DFT results

Sc-Pd-Pb compound Sc₂Pd₂Pb (space group No. 127) by PET-OMat-S (machine-learned potential) => C44 36.90 GPa, Poisson's ratio νH in the Hill approximation 0.325, polycrystalline longitudinal sound velocity 4.081 km/s, speed of sound (shear waves, polycrystal) 2.078 km/s, Debye temperature from elastic constants 255.6 K
NaAg₂BiS₄ (sodium silver bismuth sulfide) (space group No. 121) by SevenNet-l3i5 (machine-learned potential) => lowest ω_opt(Γ) (< 0 if imaginary) 14.32 1/cm
B31 NiSi, +1.5% biaxial strain in the (001) plane by MACE-MPA-0 (machine-learned potential) => strain energy 4.080 meV per atom, mean in-plane stress σ∥ (positive = tensile) 3.509 GPa
HfZrTi₂N₄ (hafnium zirconium titanium nitride) (space group No. 65) by PW91 => formation energy from the elements -1.74 eV per atom
ZnHgSTe (space group No. 156) by DFT-r2SCAN (remark: without LO-TO splitting) => top zone-centre optical mode 290 1/cm
BiSbTe₃, 2D form, +3% biaxial strain in its plane by DFT-PBEsol => ionization energy 5.33 eV
PbRbI₂Br (space group No. 123) by PET-OMat-S (machine-learned potential) => atomic volume 48.7 A^3/atom
cubic perovskite TiSrO₃, -0.8% uniaxial strain along [111] by DFT-PBEsol (remark: without LO-TO splitting) => top zone-centre optical mode 541 1/cm [measured: unstrained TiSrO3 (cubic perovskite, Pm-3m): highest zone-centre phonon = 546 cm⁻¹ (earlier experimental reports)]